Al3In2Sc2N7 [R3m]; GGA-PBEsol; cell length a: 3.078 Å; c-axis lattice parameter: 53.01 Å; density ρ: 5.709 g/cc; mean nearest-neighbor separation: 2.150 Å; smallest first-neighbour distance of aluminum: 2.088 Å; maximum first-shell bond length around aluminum: 2.122 Å
ordered Ta0.5Nb0.5P [Pmm2], -0.8% [010] uniaxial strain; GGA-PBE (remark: doubtful); average Fermi velocity: 3.422 10⁵ m/s
GaIn2NAs2 [P3m1]; GGA-PBE; mean atomic volume: 23.4 A^3/atom
cubic lanthanum aluminate, (111) biaxial strain, ε∥ = +2.4%, ε⊥ = 0; GGA-PBEsol; electron effective mass m*: 0.54 m_0
Mg2Cu3O5 [I-4m2], at 12 GPa; GGA-PBE; mean atomic volume: 10.0 A^3/atom
In6Se7 [P21/m]; GGA-PBE; mean atomic volume: 27.2 A^3/atom; vs experimental value: In6Se7 (P21): volume 25.55 Å³/atom (diffraction)
Li6SiMoO8 [Pm], biaxial ε∥ = +3%, (001) plane; GGA-PBE; cell length a: 5.162 Å; b-axis length: 6.536 Å; c-axis lattice parameter: 5.364 Å; density ρ: 2.695 g/cc; mean nearest-neighbor separation: 1.803 Å; smallest first-neighbour distance of silicon: 1.663 Å
TiSnSrBaO6 [Pmmm], +0.5% [001] uniaxial strain; SevenNet-0 (machine-learned potential); E_strain: 0.240 meV per atom; tension-positive uniaxial stress: 1.150 GPa
Hg2AsI [R3m], biaxial ε∥ = +1.6%, (0001) plane; GGA-PBEsol; cell length a: 4.573 Å; c-axis lattice parameter: 22.65 Å; density ρ: 7.323 g/cc; mean nearest-neighbor separation: 2.689 Å; smallest first-neighbour distance of arsenic: 2.530 Å; maximum first-shell bond length around arsenic: 2.642 Å
tetragonal hafnium oxide; rVV10; calculated energy band gap: 4.51 eV; vs experimental value: HfO2 (phase not stated): band gap 5.6 eV (approximate, gate dielectric)
RuSi2 [P6/mmm]; SCAN (remark: doubtful); average Fermi velocity: 5.339 10⁵ m/s
aluminum nitride, external pressure of 3 GPa; PBE+D3(BJ); calculated energy band gap: 4.12 eV; vs experimental value: AlN (wurtzite, P63mc) at ambient pressure: band gap 6.2 eV (298 K)
cadmium sulfide [P63mc], uniaxial ε_[0001] = +1.5%, ε⊥ = 0; GGA-PBEsol; calculated energy band gap: 0.97 eV; vs experimental value: unstrained CdS (phase not stated): band gap 2.4 eV (bulk macrocrystals)
AgBr [Fm-3m]; GGA-PBEsol; calculated energy band gap: 0.50 eV; vs experimental value: band gap 2.5 eV (powder, UV-vis diffuse reflectance)
wurtzite aluminum arsenide [P63mc]; GGA-PBEsol; elastic Debye temperature θD: 374.9 K; vs experimental value: AlAs (sphalerite, F-43m): Debye temperature 417 K
ordered Co2Hf0.5Zr0.5Si2 [C2/m], -3% [100] uniaxial strain; GGA-PBEsol; near-Fermi-level density of states (DOS, window half-width ≈ 0.2 eV): 0.573 states/eV per atom; E_strain: 11.27 meV per atom; tension-positive uniaxial stress: -8.516 GPa
MnTe [P63/mmc], +0.5% biaxial strain in the (11-20) plane; GGA-PBEsol; magnetization M: 0.00 μB/atom
ordered In0.5Ga0.5P0.5Sb0.5 [I-4m2]; HSE (remark: doubtful: it includes the strain energy of another functional's geometry); energy difference ΔE with respect to the Pmm2 ordered configuration: 6.776 meV per atom
ordered Mg0.5Zn0.5O [P3m1]; BLYP; C33: 176.8 GPa; C44: 45.56 GPa; Poisson's ratio (Hill): 0.317; polycrystalline longitudinal elastic wave velocity vl: 6.678 km s⁻¹; vt (polycrystal): 3.460 km s⁻¹; elastic Debye temperature θD: 496.4 K
VZr2 [P-6m2], at the lattice parameters of Ti2V; revPBE; calculated energy band gap: 0.00 eV
HfGeSi2O8 [Pmm2]; r²SCAN (remark: doubtful: it includes the strain energy of another functional's geometry); heat of formation: -2.46 eV atom⁻¹
orthorhombic tridymite (silica) [C2221], +1.6% [100] uniaxial strain; GGA-PBE (remark: doubtful); c-axis lattice parameter: 8.435 Å; vs experimental value: SiO2 (C2221): a = 5.034, b = 8.755, c = 8.212 Å (diffraction, on the paper's own axes)
Nb2Zr2HfC2N3 [Imm2]; GGA-PBEsol; maximum first-shell bond length around carbon: 2.309 Å
WSnO5 [Pmm2]; GGA-PBEsol (remark: doubtful: the gap is so narrow that the bands may be inverted); electron effective mass m*: 0.27 m_0
Ti4MoN5 [R-3m], +1.5% uniaxial strain along [0001]; r²SCAN; near-Fermi-level density of states (DOS, window half-width ≈ 0.2 eV): 0.410 states/eV per atom
PbHfO3 [I4/m]; SevenNet-0 (machine-learned potential); mean atomic volume: 17.7 A^3/atom; vs experimental value: PbHfO3 (Pbam): volume 14.10 Å³/atom (100 K, diffraction)
NbZr2HfO8 [P-4m2], biaxial ε∥ = -2%, (110) plane; GGA-PBEsol; strain along the (110) plane normal: 0.984 %
tin antimonide [P6/mmm]; PBEsol+D3(BJ)+SOC; near-Fermi-level density of states (DOS, window half-width ≈ 0.2 eV): 0.527 states/eV per atom; average Fermi velocity: 12.94 10⁵ m/s
Fe2Cr2C [P4/mmm], +2% [001] uniaxial strain; MACE-MPA-0 (machine-learned potential); mean atomic volume: 10.8 A^3/atom
ordered Hf0.75Ti0.25O2 [Pmm2]; DFT-LDA; cell length a: 3.483 Å; b-axis length: 6.980 Å; c-axis lattice parameter: 5.072 Å; density ρ: 9.579 g/cc; mean nearest-neighbor separation: 1.987 Å
La4N2S3 [Pnnm]; HSE; calculated energy band gap: 2.00 eV
HfMoO5 [Cm], Cm order with 71% unlike pairs; WC; calculated energy band gap: 1.51 eV